First-principles data

compound, symmetry, case, functional, remark, ionization potential (IP) [eV], measured
ordered GaTe0.5Se0.5, "P-3m1, #164", "2D sheet, 1 layer", LDA, doubtful, 5.51, -
CdBr2, -, "Au at the Cd position in a sheet, 1 in 12", PBE, -, 6.21, -
HfSiO4, I41/amd, "(110) surface, 4.7 Å film", HSE06@PBE, -, 9.12, -
TiO2(B), C2/m, "(001) surface, 18.8 Å film", PW91, -, 6.78, "TiO2 (P42/mnm): ionisation energy = 7.36 eV (single crystal, (001) face, photoelectron spectroscopy)"
La2GeBr2, R-3m, "sheet, 1 layer", PBE0@PBE, -, 5.15, -
PbSb2Te4, -, 2D sheet, HSE06, -, 5.32, -
Ti2N2O, "Cmc2_1, #36", "(1 1 0) facet, 15.4 Å film", PBE, -, 4.62, -
antifluorite Mg2Ge, -, "(1 1 1) facet, 11.0 Å film", WC, -, 3.31, -
ordered Hf0.5Ti0.5O2, "Pc, #7", "(0 1 0) facet, 9.9 Å film", r²SCAN, -, 7.61, -
ordered In0.5Ga0.5Sb, "P3m1, #156", "(11-20) facet, 8.9 Å film", HSEsol, -, 5.19, -
H4NF-I, -, "(10-10) facet, 3.8 Å film", HSEsol, -, 7.99, -
ordered In0.25Ga0.75P0.5As0.5, "Cm, #8", "(0 1 0) facet, 10.0 Å film", HSE06@PBE, -, 5.47, -